First-principles data

Compound; Space group; System; Functional; Remark; Electron-phonon resistivity at 300 K [uOhm cm]; experiment
tetragonal ScPt6Cu; P4/mmm; -; GGA-PBEsol; -; 15; -
tetragonal Y2Sc2Si2N; I4/mmm; at the lattice parameters of Y2Sc2Ge2N; GGA-PBEsol; -; 80; -
tetragonal NbRu5Al4; P4/mmm; -; GGA-PBEsol; -; 13; -
delta-AuSn; -; -; GGA-PBEsol; -; 11; resistivity 11.1 μΩ cm (298 K)
TaAu; P4/mmm; on the lattice of TaPt; r²SCAN; -; 10; -
rock-salt TaC; Fm-3m; +4.5% uniaxial strain along [110]; GGA-PBEsol; -; 18; unstrained TaC (fcc, Fm-3m): resistivity 30 μΩ cm (293 K)
orthorhombic La2AuGe; Amm2; at the lattice parameters of La2RhGe; r²SCAN; -; 71; -
CaIn2Si2; P-3m1; -; GGA-PBEsol; -; 35; -
orthorhombic TiRuPdPt; Pmmm; -; GGA-PBEsol; -; 19; -
ZrTiC; C2/m; -; r²SCAN; -; 37; -
Y2ZnSi; Amm2; -; GGA-PBEsol; -; 71; -
monoclinic W7Ru; C2/m; -; GGA-PBEsol; -; 26; -
W6SiAs; Pm-3; on the lattice of V6SiAs; r²SCAN; -; 10; -
RuPtAl2; P4/mmm; -; GGA-PBEsol; -; 3; -
hexagonal TiAuZn4; P6/mmm; at the lattice parameters of ZrAuZn4; GGA-PBEsol; -; 28; -
rhombohedral Nb2TiMo4; R3m; -; r²SCAN; -; 15; -
IrNiCu2; Pmm2; -; GGA-PBEsol; -; 16; -
orthorhombic Zr2CN; Pmma; -; r²SCAN; -; 43; -
tetragonal ordered ZrPdAgIn0.5Al0.5; P-4m2; -; r²SCAN; -; 39; -
hexagonal LaIrGe; P63/mmc; -; GGA-PBEsol; -; 71; -
orthorhombic ZrAgInSn; Pmmm; -; r²SCAN; -; 16; -
cubic HfIrSn; F-43m; -; GGA-PBEsol; -; 60; -
tetragonal Pt4GaSn; P4/mmm; -; r²SCAN; -; 5; -
cubic TiRhCu4; F-43m; -; r²SCAN; -; 31; -
TiTaSi2; Pmc21; -; r²SCAN; -; 33; -
SrRuIrAs2; I-4m2; -; GGA-PBEsol; -; 55; -
tetragonal ZrZnAg; P4/nmm; -; r²SCAN; -; 35; -
hexagonal Zr4B2SbS; P-6m2; -; GGA-PBEsol; doubtful; 31; -
monoclinic PtAl; C2/m; -; r²SCAN; -; 11; PtAl (cubic chiral B20 (FeSi type), P213): resistivity 51 μΩ cm (single crystal, 300 K, electrical transport)
rhombohedral Ag2Ni3As; R-3m; -; r²SCAN; -; 24; -
orthorhombic NbW3Si8; Pmmm; -; r²SCAN; -; 23; -
ZrVCSi; P-3m1; -; GGA-PBEsol; -; 25; -